formula, symmetry, case, functional, remark, result, expt.
tetragonal BeMgSi₂P₄, No. 82, -, DFT (r2SCAN), -, atomic volume 19 Å³ per atom, -
TiMoN2, P4/mmm, -, DFT (r2SCAN), -, G 137 GPa; modulus of elasticity 355 GPa, -
Li3FeSiO5, Pna21, -, r²SCAN+U, -, highest magnetic moment on any atom 3.73 μB; Js 0.00 T; magnetic energy difference ΔE = E_other − EFM (lowest-energy other order) -164 meV per magnetic atom, -
hexagonal Ni₂LaH₆, No. 191, -, DFT (r2SCAN), -, bulk modulus B0 101 GPa, -
tetragonal Ni₃Co₄ (107) surface, No. 139, -, DFT (r2SCAN), -, workfunction 5.0 eV, -
SrPd2Sb2, P4/nmm, (201) surface, DFT (r2SCAN), -, workfunction 3.8 eV, -
yttrium gallium garnet (Ga₅Y₃O₁₂), -, -, G0W0@r²SCAN (with r²SCAN's spin-orbit coupling added), -, theoretical minimum direct band gap (G0W0+SOC) 6.03 eV; lowest direct bandgap relative to the fundamental bandgap (one-shot GW with spin-orbit interaction) 0.00 eV, -
cubic Co₂₀V₃B₆ (111) surface, No. 225, -, DFT (r2SCAN), -, surface energy per unit area 2.6 J/m2, -
zincblende CoO, No. 216, -, DFT (r2SCAN), -, enthalpy of formation -1.1 eV per atom, "CoO (cubic, Fm-3m): formation enthalpy = -237.9 kJ/mol (298.15 K)"
orthorhombic IrYGe₂, No. 71, -, DFT (r2SCAN), -, enthalpy of formation -0.9 eV per atom, -
monoclinic Sb₂AsS₂, No. 12, -, r²SCAN+rVV10, -, atomic volume 25 Å³ per atom, volume = 24.04 Å³/atom (diffraction)
Ga4V2O9, P-3c1, -, r²SCAN+U, -, mass per unit volume 5.89 g/cc; energy above the convex hull of competing phases 41 meV atom⁻¹, -
CaAgF3, R3c, -, DFT (r2SCAN), -, enthalpy of formation -2.9 eV per atom, -
MgCrVO4, Imma, -, spin-polarised G0W0@HSE06 (with PBEsol+U's spin-orbit coupling added), -, conduction band edge spin splitting (HSE06+G0W0 with SOC) 0.98 eV; HSE06+G0W0 band gap with spin-orbit coupling 3.25 eV; E(lowest empty d) − E_CBM (G₀W₀/HSE06 + SOC) 0.00 eV, -
monoclinic FeNa₃O₃, No. 14, -, DFT (r2SCAN), -, atomic volume 13 Å³ per atom, volume = 13.73 Å³/atom (diffraction)
HfTi3, P63/mmc, -, DFT (r2SCAN), -, bulk modulus B0 114 GPa, -
V2GeC, P63/mmc, -, DFT (r2SCAN), -, G 108 GPa; modulus of elasticity 273 GPa, -
hexagonal AlSc₂, No. 194, -, revTPSS, -, atomic volume 21 Å³ per atom, -
triclinic Mo₂V₄O₁₃, No. 1, -, r²SCAN+U, -, enthalpy of formation -2.2 eV per atom, -
LiSnVO4, Imma, -, r²SCAN+U+rVV10, -, highest magnetic moment on any atom 1.54 μB; Js 0.00 T; magnetic energy difference ΔE = E_other − EFM (lowest-energy other order) -7 meV per magnetic atom, -
Ag2MgSiSe2S2, C2, -, hybrid DFT (HSE06), -, theoretical bandgap energy 2.2 eV, -
monoclinic VZrO₄, No. 13, "j: 1.2, double counting: following, bands: pbesol, kelvin: 600", PBEsol+DMFT at 600 K with J = 1.2 eV, -, share of the density of states projected onto magnetic ions at the poorer gap edge in dynamical mean-field theory (0 if there is no gap or a wide band sets it) 0.00 %, -
tetragonal SnAu₂MgS₄ (102) surface, No. 111, -, DFT (r2SCAN), perhaps lowered by a distortion, surface energy per unit area 0.2 J/m2, -
orthorhombic In₅P₃S₃, No. 25, -, hybrid DFT (HSE06), -, theoretical bandgap energy 1.7 eV, -
hexagonal Cu₂Nb, No. 191, -, DFT (r2SCAN), -, enthalpy of formation 0.0 eV per atom, -
orthorhombic Ti₃MgN₄, No. 65, -, DFT (r2SCAN), -, G 199 GPa; modulus of elasticity 477 GPa, -
LaHg3, P63/mmc, -, DFT (r2SCAN), -, enthalpy of formation -0.5 eV per atom, -
tetragonal ZnLi₂GeS₄, No. 121, -, DFT (r2SCAN), -, mass per unit volume 2.95 g/cc; energy above the convex hull of competing phases 20 meV atom⁻¹; atomization energy per atom 3.56 eV per atom, "ZnLi2GeS4 (α, orthorhombic): density = 2.922 g/cm³ (calculated from X-ray cell)"
cubic Al₁₂AuY₄, No. 229, -, DFT (r2SCAN), -, enthalpy of formation -0.5 eV per atom, -
Mn5B3, I4/mcm, -, DFT (r2SCAN), -, highest magnetic moment on any atom 2.22 μB; Js 1.38 T; absolute value of the spin polarization at EF 35 %; magnetic energy difference ΔE = E_other − EFM (lowest-energy other order) 59 meV per magnetic atom, -
tetragonal BeCdGe₂N₄, No. 82, -, hybrid DFT (HSE06), -, theoretical minimum direct band gap 2.99 eV; theoretical Eg^SOC 2.98 eV, -
tetragonal Al₂CdAu₇, No. 139, -, DFT (r2SCAN), -, enthalpy of formation -0.3 eV per atom, -